r²SCAN+rVV10 predicts that SnSi2CGe2 (Imm2) (remark: doubtful: it includes the strain energy of another functional's geometry) has an energy of formation of 0.17 eV per atom. LDA predicts that 3R-MoSe2 has an energy of formation of -0.69 eV per atom. In the lab, MoSe2 (P63/mmc) shows a formation enthalpy of -234.2 kJ/mol (powder, 298.15 K, fluorine-combustion calorimetry).